La$_5$TcSn$_2$ [Ibam] by r2SCAN+rVV10 -> calculated E$_{gap}$ 0.00 eV
Ti$_8$C$_3$N$_2$ [C2/m] by PBEsol -> calculated E$_{gap}$ 0.00 eV
As2TeSe2 [C2/m] by G0W0 with spin-orbit coupling -> calculated E$_{gap}$ 0.97 eV [expt.: As2TeSe2 (amorphous): optical gap 1.0 eV (298 K, photon energy where absorption coefficient is about 8 cm-1, optical transmission)]
Zr7TiO8Se8 [R3] by r2SCANh -> calculated E$_{gap}$ 2.37 eV
zinc-blende InAs [F-43m] by HSE06 with spin-orbit coupling -> calculated E$_{gap}$ 0.30 eV [expt.: band gap 0.35 eV (298 K)]
Nd$_5$Ni$_2$Sb [I4/mcm] by r²SCAN (remark: 4f levels left out) -> calculated E$_{gap}$ 0.00 eV
Fe$_{15}$RuPt$_{40}$ [P1] by r²SCAN -> calculated E$_{gap}$ 0.00 eV
LuFe6Sn6 [P6/mmm] by PBEsol -> calculated E$_{gap}$ 0.00 eV
Ti$_7$W(CO$_3$)$_{16}$ [P-1] by HSE06 -> calculated E$_{gap}$ 0.73 eV
AgBiI4 [Imma] by HSE06 with spin-orbit coupling -> calculated E$_{gap}$ 1.17 eV [expt.: AgBiI4 (rudorffite, hexagonal setting, R-3m): band gap 1.72 eV (powder, UV-vis diffuse reflectance)]
Zr$_3$GeO$_8$ [I-42m] by DD-r2SCANH with spin-orbit coupling -> calculated E$_{gap}$ 6.48 eV
In$_{12}$V$_3$ReO$_{28}$ [Imm2] by r²SCAN -> calculated E$_{gap}$ 0.15 eV